Computed values

formula; space group; measured; method; remark; top zone-centre optical mode [cm⁻¹]
AgTeF6; Fm-3m; -; DFT-r2SCAN; without LO-TO splitting; 461
Ca2GeBr6; P-31m; -; r²SCAN+rVV10; without LO-TO splitting; 220
NaPr2(SO4)2F3; C2/c; -; DFT-r2SCAN; without LO-TO splitting; 1177
SrCaCoF6; P-31c; -; r²SCAN+U; without LO-TO splitting; 458
Ho6Zn23; Fm-3m; -; DFT-r2SCAN; without LO-TO splitting; 234
CoNiSi4; R-3m; -; DFT-r2SCAN; without LO-TO splitting; 398
TlAlF4 (thallium tetrafluoroaluminate); C2/c; -; DFT-r2SCAN; without LO-TO splitting; 660
AmOBr (americium oxybromide); P4/nmm; -; r²SCAN+rVV10; without LO-TO splitting; 430
ZnVMoO4; C2/c; -; r²SCAN+U; without LO-TO splitting; 651
TeSe3O; P1; -; r²SCAN+rVV10; without LO-TO splitting; 641
BiNbO4 (bismuth niobate); Cmc2_1; BiNbO4 (Pnna): highest zone-centre phonon 894 cm⁻¹ (powder, Raman scattering at room temperature); DFT-r2SCAN; "has imaginary modes; without LO-TO splitting"; 877
K3MoF6 (potassium hexafluoromolybdate(III)); Fm-3m; -; r²SCAN+U; "has imaginary modes; without LO-TO splitting"; 556
Cr2Te2BrCl; Pmm2; -; r²SCAN+rVV10; without LO-TO splitting; 301
A15 Mo3Al; Pm-3n; -; DFT-r2SCAN; without LO-TO splitting; 353
CrNbF6; P-1; -; r²SCAN+U; without LO-TO splitting; 601
hexagonal lithium peroxide; -; highest zone-centre phonon 788 cm⁻¹ (powder, Raman); DFT-r2SCAN; without LO-TO splitting; 835
ZrNb3O6; R-3; -; DFT-r2SCAN; without LO-TO splitting; 775
V3O7; Pmmn; -; r²SCAN+U+rVV10; without LO-TO splitting; 1040
Gd(SO4)Cl; P2_1/c; -; DFT-r2SCAN; without LO-TO splitting; 1243
Ti4TaC5; I4/m; -; DFT-r2SCAN; without LO-TO splitting; 706
Cu2CdSiTeSe3; Cm; -; DFT-r2SCAN; without LO-TO splitting; 393
K3Ta(O2)4 (potassium tetraperoxotantalate); I-42m; highest zone-centre phonon 833 cm⁻¹ (powder, room-temperature Raman); DFT-r2SCAN; without LO-TO splitting; 901
ScGeNbO6; P42nm; -; DFT-r2SCAN; without LO-TO splitting; 829
CaVO2; R-3m; -; r²SCAN+U; without LO-TO splitting; 488
PrCuS2; P21/c; -; DFT-r2SCAN; without LO-TO splitting; 305
CaGe(PO4)2; C2/c; -; DFT-r2SCAN; without LO-TO splitting; 1217
SrCaAs2; P-62m; -; r²SCAN+rVV10; without LO-TO splitting; 240
Ba5TaN4F2; Amm2; -; DFT-r2SCAN; "has imaginary modes; without LO-TO splitting"; 778
CuBe2GaS4; I-42m; -; DFT-r2SCAN; without LO-TO splitting; 557
B2S2O9; C2; -; r²SCAN+rVV10; without LO-TO splitting; 1447
β-manganese pyrovanadate; -; -; PBEsol+U; without LO-TO splitting; 865
Ag2As2O7; C2/m; -; DFT-r2SCAN; "has imaginary modes; without LO-TO splitting"; 931